[MACE-MPA-0 (machine-learned potential)] GeSi2O6 in C222, at 12 GPa: atomic volume = 13.5 A^3/atom
[DFT (PBE)] KAs₄O₆Cl in P6/mmm: atomic volume = 19.0 A^3/atom; vs experiment: volume = 17.68 Å³/atom (diffraction)
[GFN1-xTB (tight binding)] SiGe in R3m, under biaxial strain of +1% in the (11-20) plane: calculated energy gap = 0.24 eV; vs experiment: Si0.5Ge0.5 (alloy, amorphous): optical gap = 1.43 eV (film, hydrogenated a-Si,Ge:H, about 50 at.% Ge, magnetron sputtered, Tauc plot)
[PET-OMAD-S (machine-learned potential)] HfZrNb₂O₈ in P2/m, -1.5% strain applied along the [010] axis: strain energy = 1.475 meV atom⁻¹, uniaxial stress σ (positive in tension) = -3.121 GPa
[DFT (PBEsol)] Mn₂VSbTe₅, ultrathin sheet, strained +1% along both in-plane axes: near-Fermi-level density of states (DOS, window half-width ≈ 0.2 eV) = 0.605 states/eV per atom, spin polarization near the Fermi level = 54.35 %, maximum spin magnetic moment on a single atom = 4.074 Bohr magnetons, strain energy = 0.684 meV atom⁻¹, average in-plane stress (tensile positive) = 1.021 N/m
[DFT-LDA] wurtzite AlSb in P6₃mc: Hill-averaged shear modulus G_H = 31.45 GPa, E_VRH = 79.58 GPa, total energy with respect to the I-4m2 structure = -236.0 meV atom⁻¹; vs experiment: AlSb (F-43m): shear modulus = 31.9 GPa; AlSb (zincblende, F-43m): Young's modulus = 79.4 GPa (isotropic polycrystal average)
[HSEsol] InGaTe₂ in P6₃mc: calculated E_g (direct) = 0.744 eV
[r2SCAN meta-GGA] Al₄HfZrC₅ in R3m, under biaxial strain of +1.5% in the (0001) plane: cell parameter a = 3.378 Å, unit cell dimension c = 40.65 Å, density = 5.429 g/cm³, average nearest-neighbor distance = 2.096 Å, d_min(Hf–first shell) = 2.349 Å, largest Hf–ligand distance in the first coordination shell = 2.375 Å
[DFT (PBE)] Hf₂ZrSiO₈ in Cmm2: ΔE_f = -3.18 eV per atom
[DFT (PBEsol)] NiZnTi2O6 in R3, -2% uniaxial strain along [1-100]: magnetization M = 0.20 μB/atom
[r2SCAN meta-GGA] In₂GaAs₃ in I-4m2, cell parameters taken from In₂GaSb₃ (remark: without LO-TO splitting): highest phonon wavenumber at q = 0 (without LO–TO splitting) = 188 1/cm
[DFT (PBEsol)] face-centered cubic Pt (remark: doubtful): elastic constant C11 = 362.4 GPa, elastic constant C12 = 257.8 GPa, Hill-averaged Poisson ratio = 0.394, longitudinal acoustic velocity (polycrystalline average) = 4.200 km s⁻¹; vs experiment: C11 = 347 GPa (cubic, single crystal, 298 K), C12 = 250.7 GPa (cubic, single crystal), Poisson's ratio = 0.38 (293 K), longitudinal speed of sound = 3.96 km/s (polycrystal, 293 K)
[r²SCAN+D3(BJ)] LuYAl₂O₆ in Imm2: atomic volume = 9.9 A^3/atom
[PBE0@PBE] Ga5AlP3As3 in Pm, +3.6% biaxial strain in the (010) plane, other dimensions held: calculated E_g (direct) = 1.667 eV
[PBE+D3(BJ)] MoSSe in P-6m2, under +1.8% shear between [1-100] and [11-20]: strain energy = 1.500 meV atom⁻¹, tangential stress = 1.452 GPa
[GFN1-xTB (tight binding)] AlB₃As₄ in Imm2 (remark: doubtful: it relaxed to a cell whose proportions differ from the given one's by over 8%): atomic volume = 16.7 A^3/atom